Calculations on Li2HgHfF8 in No. 82 with HSE06 yield a calculated Eg of 6.07 eV.
With HSE06, we obtain for orthorhombic-I HfO2 in Pbca a calculated Eg of 5.97 eV. Experiment gives HfO2 (P21/c) a band gap of 5.9 eV.
With r2SCAN, we obtain for La16Ir16Si8S in P1 (no spin) a cell volume per atom of 21.7 Å³/atom.
With r2SCAN, we obtain for Ti2IrGa3(0001) surface in No. 194 (remark: on the Ti side of (0001), with the saddle 0.14 eV below the gas) a dissociative adsorption barrier of gas-phase H2 (r2SCAN) of 0 eV.